First-principles data

GaSe, 2D form, +2% biaxial strain in its plane by HSE06@PBE → calculated band gap 2.51 eV
GaAl3O6 (Cm), +2% uniaxial strain along [100] by PET-MAD-S 1.6+D3(BJ) (machine-learned potential) → strain energy Es 2.361 meV/atom, uniaxial tensile stress (negative in compression) 3.946 GPa
S2Se2SiSn, 2D form by r²SCAN (remark: doubtful) → electron affinity χ 5.85 eV
LiNaNbO6Ta (R3, rhombohedral) by PBE → formation energy -2.62 eV per atom
In2GaSb3 (P3m1) by PBE → elastic stiffness c44 18.64 GPa, ν_VRH 0.276, empirically estimated Vickers hardness 3.068 GPa, longitudinal wave velocity of the polycrystalline aggregate 3.502 km s⁻¹, shear sound speed (polycrystalline) 1.949 km s⁻¹, θD from elastic constants 198.7 K
CdCl8Li6 (Fm-3m, cubic) by MACE-MPA-0 (machine-learned potential) → longitudinal wave velocity of the polycrystalline aggregate 4.686 km s⁻¹, shear sound speed (polycrystalline) 2.652 km s⁻¹, θD from elastic constants 328.6 K
Ni3PtSi4 (Pm, monoclinic) by PBEsol → mean atomic volume 12.6 A^3/atom
Ti4PtNi3Si4 (Pm), -2.4% biaxial strain in the (001) plane by PBEsol (remark: doubtful: the average over energy may be far from the value at the Fermi level itself, and can even change the other way) → electronic density of states near the Fermi level (within about 0.4 eV) 0.483 states/eV per atom
Ag2CoCu (P-6m2, hexagonal), +0.5% biaxial strain in the (0001) plane by r²SCAN → magnetization M 0.50 μB/atom
BeCl2 (Fm-3m, cubic) by PBE+D3 → lowest zone-centre optic mode frequency (negative when imaginary) -308.7 cm-1, ⟨ε∞⟩ 4.544
Ge2HfSi2Ti (F222, orthorhombic) by PBE → electronic density of states near the Fermi level (within about 0.2 eV) 0.346 states/eV per atom
Al2NP (P-4m2, tetragonal) by PBEsol → Hill shear modulus 57.73 GPa, modulus of elasticity (Hill average) 149.1 GPa, elastic stiffness c11 191.4 GPa, elastic stiffness c12 70.31 GPa, elastic stiffness c13 97.34 GPa, elastic stiffness c33 157.0 GPa
NbO8Ti3 (P-4m2, tetragonal) by SCAN (remark: doubtful: it includes the strain energy of another functional's geometry) → formation energy -3.08 eV per atom
Ge4N8PbSi (C2/m, monoclinic) by HSE06 → calculated band gap 1.64 eV
orthorhombic CMo2 by PBE → lattice parameter a 4.739 angstrom, b lattice parameter 6.062 angstrom, unit-cell parameter c 5.218 angstrom, density 9.036 g/cm3, average nearest-neighbor distance ⟨dNN⟩ 2.097 angstrom, smallest first-neighbour distance of molybdenum 2.097 angstrom; vs experiment: a = 4.733, b = 6.029, c = 5.205 Å (orthorhombic beta phase, 300 K, Pbcn setting, powder XRD, on the paper's own axes), density 9.18 g/cm³ (orthorhombic, 298 K)
C15 Au2Na, -1% biaxial strain in the (001) plane by PET-MAD-S 1.6 (machine-learned potential) → lowest zone-centre optic mode frequency (negative when imaginary) 63.36 cm-1
Ag2C4N4S4Zn (C2/c, monoclinic), +1.5% uniaxial strain along [100] by PBEsol → calculated Eg (direct) 3.068 eV
AlCu (R-3m, rhombohedral) by EAM (force field) (remark: doubtful: it relaxed to a cell whose proportions differ from the given one's by over 8%) → mean atomic volume 14.4 A^3/atom; vs experiment: AlCu (C2/m): volume 14.03 Å³/atom (diffraction)
As2Cl2CrZn3 (Cmm2, orthorhombic), +2.25% shear strain between [010] and [001] by PBEsol → electronic density of states near the Fermi level (within about 0.2 eV) 0.245 states/eV per atom, spin polarization near the Fermi level 84.18 %, highest spin magnetic moment among all atomic sites 3.305 μ_B, strain energy Es 0.811 meV/atom, shear stress component 0.584 GPa
AsGa7Sb6 (R3m, rhombohedral) by PBE (remark: doubtful) → electronic density of states near the Fermi level (within about 0.4 eV) 0.049 states/eV per atom
MgCd2BeS4 (P3m1) by PET-OMat-S (machine-learned potential) → bulk modulus B 57 GPa
Fe3Na3O8Pt (R-3m, rhombohedral) by PBEsol (remark: not the ground state; doubtful: the cells may be in different spin or electronic states, so their differences needn't come from the stated change) → density 5.450 g/cm3, average nearest-neighbor distance ⟨dNN⟩ 2.098 angstrom, lattice parameter a 6.027 angstrom, unit-cell parameter c 16.26 angstrom, mean Pt-site bond distance (CN = 6) 2.020 angstrom
MoTe2, 2D form by HSE06@PBE → valence band maximum below the vacuum level 4.98 eV
GaIn5Sb6 (Pm, monoclinic), +1.2% uniaxial strain along [010] by HSE06 (remark: doubtful: the step to a band edge, which was taken from another method's bands, may not hold here) → calculated band gap 0.26 eV
4H-ZnS (P63mc), started as P63mc (form 2) by PBEsol → mean atomic volume 19.2 A^3/atom; vs experiment: volume 19.81 Å³/atom (4-layer polytype, diffraction)
Cl3Ti, 2D form by WC → WF 5.13 eV
ordered AlP0.4As0.6 (R3m, rhombohedral), +1% biaxial strain in the (0001) plane by PBE → conduction-band effective mass 0.34 m0
orthorhombic GeS (Pnma), -1% uniaxial strain along [001] by rev-vdW-DF2 → strain energy Es 0.230 meV/atom, uniaxial tensile stress (negative in compression) -0.272 GPa
Nd2O2Se (P-3m1, trigonal) by PBEsol → highest spin magnetic moment among all atomic sites 2.835 μ_B
YAl3O6 (R-3) by MACE-MPA-0+D3(BJ) (machine-learned potential) → Hill shear modulus 94.50 GPa, modulus of elasticity (Hill average) 239.6 GPa, elastic stiffness c11 367.5 GPa, elastic stiffness c12 115.4 GPa, elastic stiffness c13 71.00 GPa, elastic stiffness c33 309.4 GPa
HfO6Sr2Ti (I4/m, tetragonal), +2.25% biaxial strain in the (001) plane by PBE → mean atomic volume 13.5 A^3/atom
Co2Na4O5 (P21/c, monoclinic) by r²SCAN → highest spin magnetic moment among all atomic sites 2.780 μ_B